| formula | space group | system | measured | method | remark | result |
|---|---|---|---|---|---|---|
| MgYAg2 | Fm-3m | - | - | PBEsol | - | volume 20.5 Å³ per atom |
| Zr2NiSi | P2_1/m | - | - | PBEsol | - | density of states within about 0.2 eV of the Fermi level 0.982 states/eV per atom; shear modulus (Hill average) 61.89 GPa; Young's modulus (Hill average) 162.9 GPa; Poisson's ratio (Hill average) 0.316; longitudinal speed of sound in a polycrystal 5.919 km/s; transverse speed of sound in a polycrystal 3.071 km/s |
| Ca2LaTaO6 | R-3 | - | - | r2SCAN | - | energy of formation -3.36 eV per atom |
| BaIrAsO6 | P312 | - | - | PBEsol | - | bulk modulus 106 GPa |
| Nb2Pt | I4/mcm | - | - | AM05 | - | energy of formation -0.38 eV per atom |
| ZnY3C | Pm-3m | - | - | PBEsol | doubtful: the average over energy may be far from the value at the Fermi level itself, and can even change the other way | density of states within about 0.2 eV of the Fermi level 1.338 states/eV per atom |
| BaCuGa | P-6m2 | cell parameters taken from BaPdGa | - | r2SCAN | doubtful | Drude plasma energy (mean over directions) 4.125 eV; Drude plasma energy (in the basal plane) 4.262 eV |
| NaLiZrSe3 | C2/m | under biaxial strain of +1.6% in the (001) plane, other dimensions fixed | - | HSE06 | - | calculated smallest direct gap 2.205 eV; energy relative to the unstrained cell 3.675 meV/atom; mean in-plane stress, positive in tension 1.587 GPa |
| Na2AsInTe4 | P2/m | - | - | MACE-MPA-0 (machine-learned potential) | - | lowest optical phonon at the zone centre (negative if imaginary) 38.54 cm⁻¹ |
| TaRu3 | P6_3/mmc | - | - | HSE06 | without LO-TO splitting | top optical phonon 241 cm⁻¹ |
| Hf2NbN | Cmmm | - | - | r2SCAN | - | density of states within about 0.2 eV of the Fermi level 0.463 states/eV per atom; mean Fermi velocity 3.938 10⁵ m/s; Drude plasma energy (mean over directions) 3.914 eV; resistivity times mean free path, ρλ (mean over directions) 15.80 10⁻¹⁶ Ω m² |
| SrAg | Pm-3m | - | SrAg (Pnma): volume = 31.59 Å³/atom (diffraction) | PBEsol | - | volume 28.3 Å³ per atom |
| CS14 | R-3m | - | - | LDA | - | calculated smallest direct gap 2.164 eV |
| BaAuZn2Sn | I4mm | - | - | PBEsol | without LO-TO splitting | top optical phonon 163 cm⁻¹ |
| MgSiPBi | I2_12_12_1 | - | - | DD-r²SCANH | - | calculated band gap 1.00 eV |
| Ca2FeO3 | P-3m1 | - | - | r2SCAN | - | lowest optical phonon at the zone centre (negative if imaginary) 136.8 cm⁻¹ |
| Y2C3N6 | C2/m | -3% biaxial strain in the (001) plane | - | HSE06 | without LO-TO splitting | top optical phonon 2150 cm⁻¹ |
| Fe3Sn | Immm | - | Fe3Sn (P63/mmc): ordered moment = 2.2 μB (for Fe, saturation magnetisation) | MVS | - | density of states within about 0.4 eV of the Fermi level 0.761 states/eV per atom; spin polarisation near the Fermi level -58.77 %; largest spin moment on one atom 2.822 μB |
| NaAg2ScCl6 | R-3 | -1% uniaxial strain along [1-100] | - | PBEsol | - | energy relative to the unstrained cell 0.191 meV/atom; uniaxial stress, positive in tension -0.264 GPa |
| HfAu2 | P6/mmm | - | - | r²SCAN+SOC | - | density of states within about 0.2 eV of the Fermi level 0.439 states/eV per atom; mean Fermi velocity 6.496 10⁵ m/s |
| CuAu-ordered GaAlN2 | - | - | - | BLYP | doubtful: it includes the strain energy of another functional's geometry | energy of formation -0.93 eV per atom |
| MgRuIrAl | F-43m | - | - | PBEsol | - | elastic Debye temperature 412.6 K |
| HfCoGe | P4/nmm | - | - | r²SCAN+rVV10 | - | energy of formation -0.62 eV per atom |
| CsRbPdCl4 | Pmmm | - | - | LC-ωPBE | - | lowest optical phonon at the zone centre (negative if imaginary) 53.26 cm⁻¹ |
| InGeTe2 | R-3m | -1.5% biaxial strain in the (0001) plane | - | r2SCAN | - | density of states within about 0.2 eV of the Fermi level 0.366 states/eV per atom; mean Fermi velocity 7.755 10⁵ m/s; Drude plasma energy (mean over directions) 5.042 eV; Drude plasma energy (in the basal plane) 5.008 eV; Drude plasma energy (along c) 5.109 eV; resistivity times mean free path, ρλ (mean over directions) 17.22 10⁻¹⁶ Ω m² |
| FeCoSn2Si2 | C2 | - | - | PET-OMat-S (machine-learned potential) | - | elastic Debye temperature 395.7 K |
| InGa4N5 | R3m | - | InGa4N5 (alloy, P63mc): band gap = 2.66 eV (film, 45 nm, band-edge photoluminescence peak) | vdW-DF3-opt2 | - | calculated smallest direct gap 0.616 eV |
| Y2B2O4SeS | Cm | - | - | r2SCAN | - | volume 18.9 Å³ per atom |
| SnTaNbO6 | Cm | (001)-plane biaxial strain: -1% | - | LDA | - | volume 13.8 Å³ per atom |
| W3Fe5 | P4/mmm | - | - | HSE06 | - | bulk modulus 205 GPa |
| NaCdTeI | R3m | - | - | r2SCAN | - | energy of formation -0.94 eV per atom |
| TaWIr6 | P4/mmm | - | - | r²SCAN+rVV10 | - | volume 14.6 Å³ per atom |